{"compound": "Ta₂MgN₄", "space_group": "Fd-3m", "method": "B3LYP", "mean atomic volume [Å³/atom]": 12.3}
{"compound": "MnBr₂", "space_group": "P-3", "method": "r2SCAN+U+rVV10", "mean atomic volume [Å³/atom]": 26.5}
{"compound": "Y2ZnNiSe5", "space_group": "Cmc21", "method": "r2SCAN+rVV10", "mean atomic volume [Å³/atom]": 22.2}
{"compound": "IrNiCl₅", "space_group": "P-3", "method": "r2SCAN+U+rVV10", "mean atomic volume [Å³/atom]": 21.2}
{"compound": "Sc2ZrO5", "space_group": "P21/c", "method": "DFT-r2SCAN", "mean atomic volume [Å³/atom]": 13.5}
{"compound": "V₂O₅", "space_group": "C2/c", "method": "r2SCAN+rVV10", "mean atomic volume [Å³/atom]": 13.1, "experiment": "V2O5 (Pmmn): volume 12.65 Å³/atom (diffraction)"}
{"compound": "Sc4BN5", "space_group": "Cmc21", "method": "DFT-r2SCAN", "mean atomic volume [Å³/atom]": 11.2}
{"compound": "Co₅Ba₂P₄", "space_group": "C2/m", "method": "DFT-r2SCAN", "mean atomic volume [Å³/atom]": 16.6}